Computed values

1. MgZn2O3 (P63mc), +3% biaxial strain in the (10-10) plane, other dimensions held: GGA-PBE computed smallest direct gap 1.147 eV; vs experiment: MgZn2O3 (alloy, P63mc): band gap 3.99 eV (film, optical transmission)
2. ordered Ge₀.₅Si₀.₅O₂ (I4̄), uniaxial strain ∥ [001]: -1%: HSE06@PBE computed smallest direct gap 6.790 eV
3. Cd4SSe2Te (Pmm2): HSE computed smallest direct gap 1.162 eV
4. GeBi₂Sb₂Se₇ (P3m1), (0001) biaxial strain, ε = +1%: HSE06@PBE (remark: doubtful: the step to a band edge, which was taken from another method's bands, may not hold here) computed smallest direct gap 0.281 eV
5. ordered In₀.₂₅Ga₀.₇₅Te₀.₂₅Se₀.₇₅ (P3m1), at p = 6 GPa: HSE06+D3(BJ) computed smallest direct gap 0.685 eV
6. ordered In₀.₅Al₀.₅P₀.₅Sb₀.₅ (Pmm2), uniaxial strain ∥ [001]: +2.4%: r²SCAN computed smallest direct gap 0.521 eV
7. tantalum oxide (Ta₂O₅) (Cmmm), at p = 7.5 GPa: HSE06@PBE computed smallest direct gap 4.631 eV; vs experiment: Ta2O5 (Amm2) at ambient pressure: band gap 4.0 eV (powder, diffuse reflectance)
8. Ge₃N₂O₃ (Cmc2₁): r²SCAN computed smallest direct gap 1.950 eV
9. rubidium tin bromide (RbSnBr₃) (Pm3̄m), (111) biaxial strain, ε = +1%: PBE0 computed smallest direct gap 2.122 eV
10. PX-phase PbTiO₃, uniaxial strain ∥ [110]: +1%: GGA-PBE computed smallest direct gap 2.397 eV
11. indium oxide (In₂O₃) (R3̄), [0001]–[112̄0] shear strain: +1.8%: HSE06@PBE computed smallest direct gap 2.648 eV; vs experiment: unstrained In2O3 (cubic bixbyite, Ia-3): optical gap 3.75 eV
12. ordered Mg₀.₅Cd₀.₅Ge₀.₅Si₀.₅O₃ (R3), (0001) biaxial strain, ε = +3%: PBE0@PBE computed smallest direct gap 5.274 eV
13. ordered Ga₀.₅Al₀.₅N (P3m1), (0001) biaxial strain, ε = +1%: HSE06@PBE computed smallest direct gap 4.107 eV
14. zinc indium gallium oxide (Zn₄InGaO₇) (P6₃/mmc): HSE03 computed smallest direct gap 2.398 eV
15. ordered Sn₀.₅Ge₀.₅O₂ (Cmmm): GLLB-SC computed smallest direct gap 2.883 eV
16. delafossite LuAgO₂, uniaxial strain ∥ [112̄0]: +1.5%: LDA (VWN) computed smallest direct gap 2.939 eV
17. Al5P4As (R3m): B3LYP computed smallest direct gap 3.575 eV
18. barium strontium tin oxide (Ba₂SrSn₃O₉) (P3̄m1): GGA-PBEsol computed smallest direct gap 0.713 eV
19. ordered Hf₀.₂₅Zr₀.₂₅Ti₀.₅O₂ (P422), uniaxial strain ∥ [110]: -3%: HSE computed smallest direct gap 4.558 eV
20. LiScO2 (P3m1), on the lattice of LiAlO2: GW (G₀W₀@PBE) computed smallest direct gap 5.625 eV
21. Mg2TiO4 (Fd-3m), on the lattice of Mg2SiO4: PBE0 computed smallest direct gap 7.342 eV
22. Ta3NbO10 (Pmm2), +2% biaxial strain in the (100) plane: PBE0@PBE computed smallest direct gap 5.082 eV
23. cubic BaZrO3 (Pm-3m), +3% biaxial strain in the (001) plane, other dimensions held: r²SCAN computed smallest direct gap 3.689 eV; vs experiment: unstrained BaZrO3 (cubic perovskite, Pm-3m): smallest direct gap 4.89 eV (UV-visible transmittance)
24. HfZr3O8 (I-42m), +1.5% uniaxial strain along [001]: GGA-PBEsol computed smallest direct gap 4.143 eV